DFT results

* CsKNaSb [P-3m1], -3% uniaxial strain along [11-20]: DFT-PBEsol volume 39.7 Å³ per atom
* orthorhombic RhV [Cmmm], (100)-plane biaxial strain: +1.5%: hybrid DFT (HSE06) volume 13.5 Å³ per atom [measured: unstrained RhV (P4/mmm): volume = 13.58 Å³/atom (diffraction)]